First-principles data

| compound | space group | case | method | remark | result | measured |
|---|---|---|---|---|---|---|
| ScCoFeGe2 | I-4m2 | -1.5% biaxial strain parallel to (001) | rMS-RPBEl | - | density of states N(E) averaged over approximately E_F ± 0.2 eV 0.549 states/eV per atom; energy difference ΔE with respect to the unstrained lattice 5.224 meV/atom; mean in-plane normal stress in the tension-positive convention -3.501 GPa | - |
| GaAl2P2As | I-4m2 | - | PBEsol+D3 | - | lowest zone-centre optic mode frequency (negative when imaginary) 89.39 1/cm | - |
| In2Ga2Al2SbAs5 | P1 | - | hybrid DFT (HSE06) | - | formation energy from the elements -0.4 eV per atom | - |
| W5Mo3 | P-4m2 | - | DFT (PBEsol) | doubtful | density of states N(E) averaged over approximately E_F ± 0.2 eV 0.463 states/eV per atom | - |
| SrMg2SbBi | P3m1 | - | PBEsol0 | - | computed smallest direct gap 2.107 eV | - |
| HfRuPdGa | I-4m2 | - | DFT (LDA) | - | computed electronic band gap 0.0 eV | - |
| MgAuZn2Se4 | I-42m | -1.2% biaxial strain parallel to (001) | hybrid DFT (HSE06) | - | lowest zone-centre optic mode frequency (negative when imaginary) 38.19 1/cm | - |
| Hf2ZrNbN4 | P3m1 | - | DFT (r2SCAN) | - | density of states N(E) averaged over approximately E_F ± 0.2 eV 0.342 states/eV per atom | - |
| NbIr4 | I4/m | - | DFT (LDA) | - | density of states N(E) averaged over approximately E_F ± 0.2 eV 0.829 states/eV per atom | - |
| ordered Mg0.6Zn0.4O | C2/m | - | DFT (r2SCAN) | - | cell volume per atom 9 Å3/atom | - |
| ZnYSn2 | P4/mmm | using the MgYSn2 cell parameters | DFT (PBEsol) | - | ρλ perpendicular to the c-axis 10.27 10⁻¹⁶ Ω m²; (ρλ)_c 12.55 10⁻¹⁶ Ω m² | - |
| HfMo2PtS8 | C2/m | - | DFT (LDA) | doubtful: it includes the strain energy of another functional's geometry | formation energy from the elements -0.9 eV per atom | - |
| AuAgIn3Sn | Pmm2 | at 4.5 GPa | DFT (r2SCAN) | - | maximum distance from Ag to its first-shell neighbors 2.820 Å; volumetric strain -5.814 % | - |
| Ba2SrB2O6 | C2/m | - | DFT (r2SCAN) | - | lowest zone-centre optic mode frequency (negative when imaginary) 80.43 1/cm | - |
| cubic perovskite strontium ferrate(IV) | Pm-3m | - | r2SCAN+SOC | - | net spin moment 0.8 μB per atom | saturation moment per atom 0.7 μB (in a saturating field, 4 K, pulsed-field magnetization along [111]) |
| Y3Ru2In | P4/mmm | (110) plane strained biaxially by +2%, remaining dimensions unchanged | DFT (PBEsol) | - | lowest zone-centre optic mode frequency (negative when imaginary) 57.99 1/cm | - |
| AlN (aluminium nitride) | F-43m | [111] axis strained by +1.5%, remaining dimensions unchanged | DFT (LDA) | - | energy difference ΔE with respect to the unstrained lattice 3.150 meV/atom; tension-positive uniaxial stress 6.758 GPa | - |
| ordered ScP0.5Sb0.5 | P4/mmm | - | DFT (PBEsol) | without LO-TO splitting | ω_max(Γ) 296 1/cm | - |
| full-Heusler Sr2AuBi | - | - | DFT (PBEsol) | without LO-TO splitting | ω_max(Γ) 118 1/cm | - |
| HfPdIn | P63/mmc | - | HISS | - | computed electronic band gap 0.0 eV | - |
| FeB (iron monoboride) | Cmcm | +2.4% biaxial strain parallel to (001) | DFT (r2SCAN) | without LO-TO splitting | ω_max(Γ) 822 1/cm | - |
| Y2AlN | C2/m | - | AM05 | - | density of states N(E) averaged over approximately E_F ± 0.4 eV 0.549 states/eV per atom | - |
| Zn4CdS5 | I-4m2 | - | PET-OMAD-S (machine-learned potential) | - | C44 40.02 GPa; Poisson's ratio from the Hill-averaged bulk and shear moduli 0.322; longitudinal wave velocity of the polycrystalline aggregate 5.036 km/s; transverse sound velocity v_t of the polycrystalline aggregate 2.581 km/s; θ_D from the mean sound velocity 315.9 K | - |
| AgRhS2 | R-3m | - | hybrid DFT (HSE06) | - | formation energy from the elements -0.6 eV per atom | - |
| ordered Zr0.5Ti0.5Se3 | Pm | - | DFT (LDA) | - | formation energy from the elements -1.0 eV per atom | - |
| AgSb2 | P-3m1 | - | hybrid DFT (HSE06) | - | formation energy from the elements 0.1 eV per atom | - |
| KIF2 | P63/mmc | +3% biaxial strain in the (10-10) plane | LDA+SOC | - | lowest zone-centre optic mode frequency (negative when imaginary) -38.82 1/cm | - |
| CaMg5Sb4 | P-3m1 | - | PET-MAD-S 1.6 (machine-learned potential) | - | bulk modulus K 42 GPa | - |
| In2AlGa3P6 | P1 | - | DFT (PBEsol) | - | cell volume per atom 22 Å3/atom | - |
| Ba2SrLu4O9 | R3 | - | DFT (PBEsol) | - | C33 231.4 GPa; C44 44.46 GPa; highest zone-center phonon frequency of the computed cell 676.7 1/cm; enthalpy of mixing ΔH_mix from the R3 end members Ba3Lu4O9 and Sr3Lu4O9 -9.792 meV/atom; Poisson's ratio from the Hill-averaged bulk and shear moduli 0.300; longitudinal wave velocity of the polycrystalline aggregate 4.969 km/s | - |
| LaFeF6 | Fm-3m | - | CAM-B3LYP | - | Poisson's ratio from the Hill-averaged bulk and shear moduli 0.335 | - |
| Sc2CuAgSn2S6 | Cm | - | hybrid DFT (HSE06) | - | highest zone-center phonon frequency of the computed cell 355.5 1/cm | - |